DFT results

BaCoOSe (space group Cmcm), +1.2% biaxial strain in the (001) plane / PBEsol / d_max from Se to its first coordination shell: 2.419 Å / εzz (z normal to the (001) plane): -0.331 %
MgCo3O4 (space group Pm) / SevenNet-l3i5 (machine-learned potential) / compression modulus: 114 GPa
ordered In0.25Ga0.75Se (space group P3m1), +0.75% uniaxial strain along [11-20] / PET-OMat-S+D3(BJ) (machine-learned potential) / volume: 26 Å³ per atom
sinoite (Si2N2O) / r²SCAN / conduction-band effective mass: 0.44 m₀
ScCo3P2 (space group P6/mmm) / PET-OMat-S (machine-learned potential) / volume: 12 Å³ per atom
rutile FeF2 (space group P42/mnm), -1% biaxial strain in the (001) plane / WC / computed min. direct gap: 0.568 eV
MnFeCo3Ni3 (space group P4mm) / r²SCAN / density of states N(E) averaged over approximately EF ± 0.2 eV: 0.645 states/eV per atom / spin polarisation near the Fermi level: -54.49 % / largest single-site spin moment (m_max): 3.357 μ_B
HfTiO4 (space group Pmn21), at 2 GPa / PBE / lattice parameter along the a axis: 3.121 Å / lattice parameter b: 9.480 Å / lattice parameter c: 4.731 Å / density: 6.888 g/cm^3 / mean nearest-neighbor separation: 2.001 Å; vs expt.: HfTiO4 (Pbcn) at ambient pressure: density 7.21 g/cm³
ferroelectric NaNO2 / PBEsol / lattice parameter along the a axis: 3.571 Å / lattice parameter b: 5.420 Å / lattice parameter c: 5.527 Å / density: 2.142 g/cm^3 / mean nearest-neighbor separation: 1.566 Å / shortest bond length from N to its first coordination sphere: 1.262 Å; vs expt.: a = 3.665, b = 5.358, c = 5.67 Å (diffraction, on the paper's own axes), density 2.168 g/cm³ (β, 298 K)
ordered Ge1.5Sn1.5N4 (space group Pm) / optB88-vdW / computed min. direct gap: 0.234 eV
CoGe (space group Pm-3m) / r2SCAN+rVV10 / computed band-gap energy: 0.0 eV; vs expt.: CoGe (P213): band gap 0 eV (metallic, no gap)
NbN (space group Fm-3m) / RPBE / density of states N(E) averaged over approximately EF ± 0.2 eV: 0.467 states/eV per atom / Fermi velocity averaged over the Fermi surface: 8.477 10⁵ m/s / Hill shear modulus: 119.6 GPa / polycrystalline Young's modulus (Hill): 316.1 GPa / stiffness matrix element C11: 614.2 GPa / stiffness matrix element C12: 136.3 GPa; vs expt.: shear modulus 165 GPa (Voigt average of elastic constants measured by neutron scattering), Young's modulus 360 GPa (cubic, 298 K), C11 608 GPa (295 K, neutron scattering), C12 134 GPa (295 K, neutron scattering)
La5Pb3 (space group P63/mcm), +2.4% biaxial strain in the (0001) plane / PET-MAD-S 1.6 (machine-learned potential) / strain-induced change in total energy: 7.533 meV atom⁻¹ / half-trace of the in-plane stress tensor (compression negative): 1.369 GPa
GaB4P5 (space group Imm2), at 0.5 GPa / PBE / computed min. direct gap: 0.445 eV
Al3P2As (space group C222), +1.6% biaxial strain in the (001) plane / PBEsol / computed band-gap energy: 1.2 eV
IrTe2 (space group P-3m1) / LDA / volume: 23 Å³ per atom; vs expt.: IrTe2 (C2): volume 23.77 Å³/atom (100 K, diffraction)
C (space group Fd-3m), -3% biaxial strain in the (001) plane, other dimensions held / MACE-MPA-0 (machine-learned potential) / strain-induced change in total energy: 32.77 meV atom⁻¹ / half-trace of the in-plane stress tensor (compression negative): -33.39 GPa
FeCo3Ni3Ge (space group P4mm) / r²SCAN / total magnetic moment per atom: 1.1 μB/atom
SiGeO4 (space group Cmmm) / MACE-MPA-0 (machine-learned potential) (remark: without LO-TO splitting) / top zone-centre optical mode: 859 1/cm
Sc5InN6 (space group C2/m) / PBEsol / shortest bond length from Sc to its first coordination sphere: 2.186 Å / d_max from Sc to its first coordination shell: 2.270 Å
GeTiO3 (space group P4mm) / r2SCAN+SOC / computed min. direct gap: 2.923 eV
cubic SnTe / PW91 / polycrystalline P-wave velocity: 3.537 km s⁻¹ / shear sound speed (polycrystalline): 2.102 km s⁻¹ / Debye characteristic temperature from elastic data: 216.8 K; vs expt.: longitudinal speed of sound 3250 m/s (ultrasonic pulse echo), transverse speed of sound 1750 m/s (ultrasonic pulse echo), Debye temperature 132 K (cubic)
Mn3S4 (space group Fd-3m) / PBEsol (remark: not the ground state) / total magnetic moment per atom: 1.6 μB/atom
ordered TiGe0.5Si1.5 (space group C222), +1.5% uniaxial strain along [001] / RPBE (remark: doubtful: the average over energy may be far from the value at the Fermi level itself, and can even change the other way) / density of states N(E) averaged over approximately EF ± 0.4 eV: 0.375 states/eV per atom
FeB-type HfSi / AM05 / density of states N(E) averaged over approximately EF ± 0.2 eV: 0.222 states/eV per atom
ZrPtS4 (space group P2/m), -1% uniaxial strain along [010] / PBE+D3(BJ) / volume: 20 Å³ per atom
CdHg3S3Te (space group Pmm2) / rev-vdW-DF2 / volume: 23 Å³ per atom
LiRuN (space group P63mc), +2.4% biaxial strain in the (0001) plane / PBE (remark: without LO-TO splitting) / top zone-centre optical mode: 580 1/cm
CrV4TaO12 (space group Cmmm) / PBE / E_f: -2.4 eV per atom
TiO2 (space group Fd-3m), at 4.5 GPa / PBE / conduction-band effective mass: 0.92 m₀; vs expt.: TiO2 (anatase, I41/amd) at ambient pressure: electron mass 1 m_e (single crystal)
Na5H7Se4O18 (space group P-1) / r²SCAN / lattice parameter along the a axis: 5.923 Å / lattice parameter b: 7.238 Å / lattice parameter c: 9.835 Å / density: 3.042 g/cm^3 / mean nearest-neighbor separation: 1.504 Å / shortest bond length from Na to its first coordination sphere: 2.265 Å; vs expt.: a = 5.954 Å (diffraction, on the paper's own axes)
FeB-type TiSi (space group Pnma), +0.8% biaxial strain in the (010) plane / PET-MAD-S 1.6 (machine-learned potential) / volume: 15 Å³ per atom